{"compound": "monoclinic Al2CuLiSe2S2", "space_group": "C2", "system": "(1+1) SL", "method": "HSE06 hybrid DFT", "CBM effective mass [mₑ]": 0.30}
{"compound": "CsPbP", "space_group": "R3m", "method": "LAK", "hole effective mass (harmonic mean over directions) [mₑ]": 0.523}
{"compound": "HfNbSi", "space_group": "Ima2", "method": "HSE06 hybrid DFT", "average DOS within approximately ±0.4 eV of the Fermi level [states/eV per atom]": 0.445}
{"compound": "MoPt2-type VPt2", "space_group": "Immm", "measured": "formation enthalpy = -111.6 kJ/mol (direct synthesis calorimetry at 1473 K)", "method": "RPA@r2SCAN", "E_form [eV per atom]": -0.61}